NbS2 in P63/mmc, constrained to the NbSe2 lattice
functional: rVV10
bulk modulus: 21 GPa
expt.: NbS2 (3-layer polytype, R3m): bulk modulus 57 GPa (powder X-ray diffraction in a diamond anvil cell to 14 GPa)

SnMgAs2 in R3m
functional: PBEsol
volume: 27.6 Å³ per atom

CdI2-type HfS2
functional: GW (G₀W₀@PBE)
computed band gap: 1.81 eV
expt.: band gap 2.02 eV (300 K, transmittance and thermoreflectance)

ordered Sc0.75Al0.25N in Pmmm
functional: PBEsol
elastic Debye temperature: 926.9 K

AlGaCu in F-43m
functional: r²SCAN
lowest optical phonon at the zone centre (negative if imaginary): 192.7 cm⁻¹

Au2Ge2Te5 in P-3m1
functional: PBE
volume: 26.1 Å³ per atom

Ta2HfN3 in P-6m2
functional: PBEsol
density of states within about 0.4 eV of the Fermi level: 0.352 states/eV per atom

GaBaBO3Cl2 in P63/m
functional: SevenNet-l3i5+D3(BJ) (machine-learned potential)
volume: 16.8 Å³ per atom

ordered Hf0.75Zr0.25 in Pmm2, biaxial ε∥ = -1.2%, (010) plane
functional: PBEsol
density of states within about 0.2 eV of the Fermi level: 0.848 states/eV per atom
mean Fermi velocity: 3.136 10⁵ m/s
energy relative to the unstrained cell: 4.051 meV/atom
mean in-plane stress, positive in tension: -2.440 GPa

Cr3TiN2 in Imm2
functional: AM05
density of states within about 0.2 eV of the Fermi level: 0.623 states/eV per atom

VTaO5 in P21/m, biaxial ε∥ = -1.2%, (001) plane
functional: PBE
computed band gap: 1.50 eV

GaInSeTe in P3m1
functional: LDA
remark: doubtful: it includes the strain energy of another functional's geometry
energy of formation: -0.37 eV per atom

In5Sn in R32, +2% biaxial strain in the (0001) plane
functional: PBEsol
strain normal to the (0001) plane: -2.425 %

MgCaCl4 in C2/m, C2/m chemical order, 50% hetero-pairs
functional: r2SCAN+rVV10
hole mass (harmonic mean over directions): 1.359 m_e
energy relative to the P-3m1 order: -10.58 meV/atom

CuAgBr2 in R3m, -3% uniaxial strain along [0001]
functional: PBEsol
mean transverse strain: 1.372 %

Pb2HfGeSi2N8 in Cm, on the lattice of Sn2HfGeSi2N8
functional: PBEsol
mean distance to the nearest neighbour: 1.885 Å
mean distance from the Pb site to its 6 nearest neighbours: 2.211 Å

B20 CoSi
functional: PBEsol
remark: without LO-TO splitting
top optical phonon: 441 cm⁻¹
expt.: highest zone-centre phonon 420 cm⁻¹ (single crystal, infrared reflectivity)

AlAg2Zn2As in P4mm
functional: PET-OMAD-S (machine-learned potential)
lowest optical phonon at the zone centre (negative if imaginary): 25.65 cm⁻¹

V3Hf2N5 in R-3m
functional: LAK
density of states within about 0.2 eV of the Fermi level: 0.632 states/eV per atom

CuCo7 in P4/mmm, -1.5% biaxial strain in the (001) plane
functional: PBE
density of states within about 0.2 eV of the Fermi level: 1.135 states/eV per atom
spin polarisation near the Fermi level: -72.82 %
largest spin moment on one atom: 1.650 μB
energy relative to the unstrained cell: 3.677 meV/atom
mean in-plane stress, positive in tension: -3.709 GPa

Hf3SrO6 in P4/mmm
functional: r2SCAN+rVV10
volume: 13.5 Å³ per atom

HfGeO4 in P-421m
functional: SevenNet-0 (machine-learned potential)
bulk modulus: 198 GPa
expt.: HfGeO4 (I41/a): bulk modulus 242 GPa

Mg2SbCl in R3m
functional: PBEsol
lowest optical phonon at the zone centre (negative if imaginary): 53.79 cm⁻¹

ZrHfPb2O6 in I4/m
functional: SevenNet-0 (machine-learned potential)
lowest optical phonon at the zone centre (negative if imaginary): -89.02 cm⁻¹

ZnPbSSe in P3m1
functional: GW (G₀W₀@PBE)
computed smallest direct gap: 2.223 eV

WTaN2 in P3m1
functional: vdW-DF-C09
density of states within about 0.2 eV of the Fermi level: 0.610 states/eV per atom

Zn2MgO3 in P3m1, biaxial ε∥ = +1.2%, (0001) plane
functional: rigid-ion Morse (force field)
energy relative to the unstrained cell: 1.583 meV/atom
mean in-plane stress, positive in tension: 1.733 GPa

CuNi in Cmmm, at 3 gigapascals
functional: WC
volume: 10.7 Å³ per atom

NbBa2InO6 in P4/mmm, at 3 gigapascals
functional: PBE
remark: doubtful: the gap is so narrow that the bands may be crossed or inverted
computed smallest direct gap: 1.439 eV

IrPdNi2Si4 in Pm
functional: r2SCAN+rVV10
remark: doubtful: it includes the strain energy of another functional's geometry
energy of formation: -0.54 eV per atom

Sn6Fe3Mo3Zr in Cmm2
functional: PBE
volume: 18.5 Å³ per atom

Fe2Ga3Al3 in P2/m
functional: PET-OMat-S (machine-learned potential)
energy of formation: -0.28 eV per atom